Simulation summary

Crystal	Space group	System	Theory	Average volume per atom [Å3/atom]	measured
cubic CdTe	-	-0.5% biaxial strain in the (110) plane	AM05+SOC	34.6	unstrained CdTe (F-43m): volume = 34.01 Å³/atom (diffraction)
wurtzite AlN	P6$_{3}$mc	+4.5% biaxial strain in the (0001) plane	PET-OMAD-S (machine-learned potential)	11.0	unstrained AlN (P63mc): volume = 10.43 Å³/atom (diffraction)
rock-salt CaS	Fm$\bar{3}$m	-	PET-MAD-S 1.6 (machine-learned potential)	23.2	volume = 23.03 Å³/atom (diffraction)
PbCdSe$_{2}$	R$\bar{3}$m	-	DFT-r2SCAN	26.0	-
VFeSb	F-43m	-	PET-MAD-S 1.6 (machine-learned potential)	15.8	-
Ta	Im$\bar{3}$m	+0.5% biaxial strain in the (001) plane	spline MEAM (force field)	18.4	unstrained Ta (Im-3m): volume = 18.06 Å³/atom (diffraction)
double perovskite Cs$_{2}$AgAsBr$_{6}$	-	-	WC	32.0	-
BGaAl$_{2}$N$_{4}$	I$\bar{4}$	-	PET-OMat-S (machine-learned potential)	9.6	-
Nb3Ir	Pm-3n	-	DFT-PBEsol	16.7	volume = 16.89 Å³/atom (diffraction)
HfZr$_{3}$N$_{4}$	P$\bar{6}$m2	-	PET-OMAD-S (machine-learned potential)	11.6	-
rutile SnO$_{2}$	P4$_{2}$/mnm	at 12 GPa	revPBE+D3	12.1	SnO2 (P42/mnm) at ambient pressure: volume = 11.91 Å³/atom (diffraction)
half-Heusler LiZnAs	F-43m	-	optB88-vdW	17.9	-
chalcopyrite-type LiPN$_{2}$	-	+1% uniaxial strain along [100]	DFT-PBEsol	9.3	unstrained LiPN2 (I-42d): volume = 9.31 Å³/atom (diffraction)
YNi$_{2}$B$_{2}$C	I4/mmm	-	DFT (LDA)	10.2	-
B1 CsF	-	at 2 GPa	DFT-r2SCAN	25.5	CsF (Fm-3m) at ambient pressure: volume = 27.11 Å³/atom (diffraction)
bcc Hf	-	-	DFT-PBEsol	21.2	Hf (P63/mmc): volume = 22.35 Å³/atom (diffraction)
LuZnSn	F-43m	-	optB88-vdW	23.2	-
CaCdO$_{2}$	P4/mmm	-	DFT-PBEsol	13.3	-
L11 PtCu	-	+2% biaxial strain in the (0001) plane	DFT-PBEsol	13.7	-
Ta$_{2}$MoN$_{3}$	P$\bar{6}$	-	DFT-PBEsol	11.0	-
fluorite-type SrCl2	Fm-3m	at 1 GPa	PET-OMAD-S (machine-learned potential)	26.8	SrCl2 (Fm-3m) at ambient pressure: volume = 28.30 Å³/atom (diffraction)
w-InN	-	-	r²SCAN+D3(BJ)	15.5	volume = 15.39 Å³/atom (diffraction)
IrRhAl2	P4/mmm	1 + 1 superlattice	RPBE	13.8	-
LiAlGe	I41md	-	PET-OMat-S (machine-learned potential)	20.7	LiAlGe (F-43m): volume = 17.81 Å³/atom (293 K, diffraction)